Calculated properties

| crystal | space group | case | method | remark | lattice thermal conductivity along the c axis at 300 K [W/(m K)] | observed |
|---|---|---|---|---|---|---|
| Hg7S2Se3Te2 | R3m, rhombohedral | - | PBEsol | doubtful | 0.552 | - |
| famatinite Cu3SbS4 | I-42m, tetragonal | - | r2SCAN | doubtful | 5.746 | thermal conductivity 2.7 W/(m K) (300 K) |
| ordered Hg0.5Zn0.5Se | P63mc, hexagonal | - | r2SCAN | doubtful | 1.004 | - |
| HgZn7S6Se2 | P3m1 | - | r2SCAN | doubtful | 1.757 | - |
| 2H-SiC | - | uniaxial strain ε = +1.6% along [1-100] | r2SCAN | doubtful: two programs disagree under PBEsol | 375.7 | unstrained SiC (6H, P63mc): thermal conductivity 273 W/(m K) (single crystal, along c, 300 K, semi-insulating) |
| HgGaAsS | R3m | - | PBEsol | doubtful | 2.618 | - |
| LaAlCO | P63mc, hexagonal | - | PBEsol | doubtful: two programs disagree under PBEsol | 11.69 | - |
| MgHg2Zn3Te6 | P3m1, trigonal | - | PBEsol | doubtful | 1.198 | - |